Simulation summary

At the PBEsol level, Co2NiAl (R3m) shows a lattice constant a of 2.562 Å, a lattice constant c of 47.08 Å, a density of 7.575 g/cm³, a mean distance to the nearest neighbour of 2.447 Å and a shortest distance between two atoms of 2.430 Å. At the HSE06 level, Ga2AlN2P (Imm2) shows a lattice constant a of 3.388 Å, a lattice constant b of 10.13 Å, a lattice constant c of 4.789 Å, a density of 4.554 g/cm³, a mean distance to the nearest neighbour of 1.988 Å and a shortest distance between two atoms of 1.907 Å. At the r²SCAN level, C on the N site (C(N)) in Ca1 La2 N1 Sn1 (P2/m) (1 in 6) shows a lattice constant a of 4.963 Å, a lattice constant b of 5.115 Å, a lattice constant c of 5.119 Å, a mean distance from the doped site to its 6 nearest neighbours of 2.539 Å and a change in volume per atom of 1.178 %. According to r²SCAN, Al on the Co site (Al(Co)) in Co1 O4 Pt1 (I41md) (1 in 4) has a lattice constant a of 6.244 Å, a lattice constant c of 5.998 Å, a mean distance from the doped site to its 6 nearest neighbours of 1.889 Å and a change in volume per atom of 0.356 %. According to r²SCAN, Bi1 Cu1 Sn1 (F-43m) has a lattice constant a of 6.628 Å. At the r²SCAN level, Mo substituting for Bi in La4GeBiTe2 (P2/m) (1 in 4) shows a lattice constant a of 8.012 Å, a lattice constant b of 4.557 Å, a lattice constant c of 7.903 Å, a mean distance from the doped site to its 6 nearest neighbours of 2.928 Å and a change in volume per atom of -0.888 %. According to r²SCAN, Si on the In site (Si(In)) (site 2 of 2) in Al3 As6 B1 In2 (Cm) (1 in 6) has a lattice constant a of 13.25 Å, a lattice constant b of 4.006 Å, a lattice constant c of 11.31 Å, a mean distance from the doped site to its 4 nearest neighbours of 2.397 Å and a change in volume per atom of -1.681 %. According to r²SCAN, In2 Pt3 (P63/mmc) has a lattice constant a of 5.610 Å and a lattice constant c of 13.84 Å. Measurements on it find a = 5.576, c = 13.692 Å (hexagonal Pt3Tl2 type, 300 K, x-ray powder diffraction). At the r²SCAN level, Ca substituting for Cu in Cu2ZnGeTe4 (I-42m) (1 in 10) shows a lattice constant a of 6.080 Å, a lattice constant c of 12.19 Å, a mean distance from the doped site to its 4 nearest neighbours of 2.983 Å and a change in volume per atom of 3.361 %. At the r²SCAN level, Mg substituting for Ag in Ag2CO3 (P21/m) (1 in 12) shows a lattice constant a of 3.189 Å, a lattice constant b of 9.744 Å, a lattice constant c of 4.881 Å, a mean distance from the doped site to its 3 nearest neighbours of 1.983 Å and a change in volume per atom of 0.622 %. At the r²SCAN level, Ag3 Ga1 Sn4 Sr2 (P-4m2) shows a lattice constant a of 4.564 Å, a lattice constant c of 12.17 Å, a density of 6.835 g/cm³, a mean distance to the nearest neighbour of 2.917 Å and a mean distance from Ga to its 4 nearest neighbours of 2.807 Å. At the r²SCAN level, Ni4ZnAl (C2/m) shows a lattice constant a of 8.395 Å, a lattice constant b of 2.597 Å, a lattice constant c of 6.756 Å, a density of 8.056 g/cm³, a mean distance to the nearest neighbour of 2.475 Å and a β of the conventional cell of 113.7 °. At the HSE06 level, N on the O site (N(O)) (next to 2 Mg) in Ac2 Mg1 O4 (I4/mmm) (1 in 20) shows a lattice constant a of 3.949 Å, a lattice constant c of 13.14 Å, a mean distance from the doped site to its 2 nearest neighbours of 2.033 Å and a change in volume per atom of 0.647 %. At the r2SCAN+D3(BJ) level, Tl substituting for Si in InSiTe3 (P-31m) (16.7% Tl) shows a lattice constant a of 7.155 Å, a lattice constant c of 7.153 Å, a mean distance from the doped site to its 4 nearest neighbours of 2.748 Å and a change in volume per atom of 1.418 %. According to PBEsol, Bi2 Mn1 Sr1 (C2) has a lattice constant a of 6.390 Å, a lattice constant b of 6.390 Å and a lattice constant c of 11.57 Å. At the PBEsol level, Fe substituting for Co in Hf3RhCo2 (P4/mmm) (1 in 8) shows a lattice constant a of 3.140 Å, a lattice constant c of 9.546 Å, a mean distance from the doped site to its 8 nearest neighbours of 2.706 Å and a change in volume per atom of 0.058 %. According to r²SCAN, Hf on the Sc site (Hf(Sc)) in Ca1 In1 Mg1 Sc1 (F-43m) (1 in 8) has a lattice constant a of 7.382 Å, a mean distance from the doped site to its 8 nearest neighbours of 3.163 Å and a change in volume per atom of -0.591 %. At the r²SCAN level, Sb substituting for Al (next to 6 Al and 6 Co) in Co2Al5 (P63/mmc) (1 in 20) shows a lattice constant a of 7.712 Å, a lattice constant c of 7.512 Å, a mean distance from the doped site to its 12 nearest neighbours of 2.651 Å and a change in volume per atom of 2.499 %. According to r2SCAN+D3(BJ), Sb substituting for Se (site 2 of 3) in TaW3S2Se6 (P-6m2) (16.7% Sb) has a lattice constant a of 3.295 Å, a lattice constant c of 26.26 Å, a mean distance from the doped site to its 3 nearest neighbours of 2.859 Å and a change in volume per atom of 1.642 %. At the PBEsol level, Bi substituting for Al in V3Al (Pm-3n) (1 in 8) shows a lattice constant a of 4.783 Å, a mean distance from the doped site to its 12 nearest neighbours of 2.791 Å and a change in volume per atom of 1.933 %. According to PBEsol, Mn on the Al site (Mn(Al)) in B2 iron monoaluminide (1 in 16) has a lattice constant a of 2.839 Å, a mean distance from the doped site to its 8 nearest neighbours of 2.430 Å and a change in volume per atom of -0.686 %. According to r²SCAN, Cu on the Pt site (Cu(Pt)) (site 1 of 2) in Au1 Ba6 Pd1 Pt2 (R3) (1 in 6) has a lattice constant a of 7.935 Å, a lattice constant c of 22.44 Å, a mean distance from the doped site to its 6 nearest neighbours of 3.291 Å and a change in volume per atom of 0.744 %. At the PBEsol level, Pt1 S1 Te1 (P21/m) shows a lattice constant a of 5.029 Å, a lattice constant b of 3.828 Å, a lattice constant c of 6.584 Å, a density of 9.299 g/cm³, a mean distance to the nearest neighbour of 2.486 Å and a β of the conventional cell of 91.87 °. According to r²SCAN, potassium dititanate (K2Ti2O5) (C2/m) has a lattice constant a of 11.37 Å, a lattice constant b of 3.783 Å and a lattice constant c of 6.617 Å. According to r2SCAN+rVV10, Co on the Sn site (Co(Sn)) in α-stannous oxide (P4/nmm) (1 in 16) has a lattice constant a of 3.782 Å, a lattice constant c of 4.740 Å, a mean distance from the doped site to its 4 nearest neighbours of 1.990 Å and a change in volume per atom of -0.981 %. According to r²SCAN, Pb substituting for Tl in Pd3TlH (Pm-3m) (1 in 7) has a lattice constant a of 4.099 Å, a mean distance from the doped site to its 12 nearest neighbours of 2.900 Å and a change in volume per atom of 0.192 %. According to r²SCAN, Sn on the Ge site (Sn(Ge)) in Al3 Ge2 Sc3 Zn1 (P31m) (1 in 6) has a lattice constant a of 6.855 Å, a lattice constant c of 3.963 Å, a mean distance from the doped site to its 9 nearest neighbours of 2.872 Å and a change in volume per atom of 2.082 %. According to r²SCAN, ordered Ga0.75Al0.25As (R3m) has a lattice constant a of 4.009 Å and a lattice constant c of 78.55 Å. According to r²SCAN, NiAs-type scandium monotelluride (P63/mmc) has a lattice constant a of 4.165 Å and a lattice constant c of 6.870 Å. When it is measured, a = 4.12, c = 6.748 Å (NiAs type, 298 K). According to r²SCAN, Cu9 Pd2 Pt1 (P4/mmm) has a lattice constant a of 3.679 Å and a lattice constant c of 11.03 Å. According to r2SCAN+D3(BJ), 6R-tantalum(IV) sulfide has a lattice constant a of 3.342 Å and a lattice constant c of 35.75 Å. When it is measured, a = 3.34 Å (6R). At the r²SCAN level, Co3 Pt5 (P4/mmm) shows a lattice constant a of 2.706 Å and a lattice constant c of 15.14 Å.